First-principles data

With DFT-PBEsol, we obtain for ordered Hf0.25Ti0.75O2 [Immm] ((001) plane strained biaxially by +2.25%) a theoretical bandgap of 1.86 eV.
Calculations on AgSi4 [Fmmm] with DFT (LDA) yield a theoretical bandgap of 0.00 eV.
Calculations on AgAu3In [P3m1] (+2% equibiaxial strain in (0001), other strain components zero) with PBE+D3 yield a theoretical bandgap of 0.00 eV.
With DFT-PBE, we obtain for Cd2MgSSe2 [P-3m1] (at the lattice parameters of MgPb2SSe2) a theoretical bandgap of 0.20 eV.
With DFT (LDA), we obtain for TiVW [Imma] a theoretical bandgap of 0.00 eV.
Calculations on RbAsF6 [R-3] (-0.8% uniaxial strain along [0001]) with HSE06@PBE yield a theoretical bandgap of 7.55 eV.
Calculations on ordered Zr0.25Hf0.25Ti0.5O2 [P-1] ((001) plane strained biaxially by -2%) with DFT-PBE yield a theoretical bandgap of 2.07 eV.
Calculations on ordered Mg0.4Hg0.6Te [Imm2] with PBEsol0 yield a theoretical bandgap of 1.61 eV.
Calculations on Cd3K2Te4 [P-43m] (at p = 1 GPa) with HSE06@PBE yield a theoretical bandgap of 1.55 eV. As measured, Cd3K2Te4 (phase not stated) at ambient pressure has a band gap of 2.26 eV.
Calculations on 1T-Se2Sn [P-3m1] with HSE06@PBE yield a theoretical bandgap of 0.92 eV. Measurements on it find a band gap of 1.0 eV (1T layered hexagonal (trigonal), optical absorption).
Calculations on ZnO [P63mc] with PBE+D3 yield a theoretical bandgap of 0.63 eV. Experimentally, ZnO (hexagonal) has a band gap of 3.2 eV (300 K, direct).
Calculations on Mg3SeTe2 [C222] with DFT-PBEsol yield a theoretical bandgap of 1.07 eV.
Calculations on ordered GaTe0.5Se0.5 [P63mc] ((0001) plane strained biaxially by +3%) with GW (G₀W₀@PBE) (remark: doubtful: the step to a band edge, which was taken from another method's bands, may not hold here) yield a theoretical bandgap of 0.00 eV. Experimentally, GaTe0.5Se0.5 (alloy, monoclinic, C2/m) has a band gap of 1.8 eV (nanostructure, photoluminescence).
With HSEsol, we obtain for Zn3S2Te [I-4m2] a theoretical bandgap of 1.94 eV.
Calculations on ZnSnO2 [P4mm] with HSE06@PBE yield a theoretical bandgap of 2.21 eV.
With HSE06@PBE, we obtain for ordered In0.5Ga0.5N [P3m1] ((10-10) plane strained biaxially by +0.5%) a theoretical bandgap of 1.10 eV. Experiment gives In0.5Ga0.5N (alloy, wurtzite, P63mc) a band gap of 1.75 eV (film, 295 K, optical absorption).
With DFT-HSE06, we obtain for NNb [I41md] a theoretical bandgap of 0.90 eV. As measured, NNb (Fm-3m) has a band gap of 0 eV (a metal, no gap).
With HSE03, we obtain for ordered Ba0.5Ca0.5TiO3 [Fm-3m] a theoretical bandgap of 2.99 eV.
With HSE06@PBE, we obtain for Cd6HgPbSe8 [Pm] a theoretical bandgap of 0.88 eV.
With DFT (LDA), we obtain for NiSi4Ti2Zr [Pm] a theoretical bandgap of 0.00 eV.
With rev-vdW-DF2, we obtain for SSeZr [P-3m1] (remark: doubtful: the gap is so narrow that the bands may be crossed or inverted) a theoretical bandgap of 0.10 eV. In experiments on it, the band gap is 1.46 eV (single crystal, n-type, approximate).
With GW (G₀W₀@LDA), we obtain for 3C-GaP a theoretical bandgap of 2.30 eV. Experimentally, GaP (F-43m) has a band gap of 2.2 eV.
Calculations on LuO8Si2Ta [I-4m2] with LAK yield a theoretical bandgap of 4.25 eV.
With revPBE, we obtain for GaIn5N6 [Pm] a theoretical bandgap of 0.00 eV.